scheelite-type BaMoO4 in I41/a, #88; vdW-DF2; volume: 18 Å³ per atom [lab value: volume 16.67 Å³/atom (298 K, diffraction)]
B2CNi2Tm in I4/mmm, #139; r²SCAN+D4; volume: 10 Å³ per atom
spinel CuS4V2; AM05; volume: 16 Å³ per atom
Sn3Y5 in P63/mcm, #193; HSE06+D3; volume: 27 Å³ per atom [lab value: volume 28.03 Å³/atom (diffraction)]